DFT results

BaCaF2 (R-3m), +1.6% uniaxial strain along [11-20] by HSE → average volume per atom 27 A^3/atom
rhombohedral HgMg2O5Zn2 (R3m) by HSEsol+SOC → average volume per atom 12 A^3/atom
orthorhombic Mg2O7SrTi2 (Imm2), at 12 gigapascals by MS1 (remark: doubtful) → average volume per atom 10 A^3/atom
trigonal S5SeSn2Zr (P3m1), +0.8% (0001) biaxial strain by SCAN+rVV10 → average volume per atom 24 A^3/atom
tetragonal PtSnSr (P4/nmm) by HSE → average volume per atom 27 A^3/atom; vs experimental value: PtSnSr (Pnma): volume 23.97 Å³/atom (diffraction)
Ag3CuCl4 (I-42m) by PET-OMat-S (machine-learned potential) → average volume per atom 25 A^3/atom
CuAu2AgIn (P3m1) by r²SCAN → average volume per atom 19 A^3/atom
CaCoAgGe2 (F222) by HSE (remark: doubtful) → average volume per atom 19 A^3/atom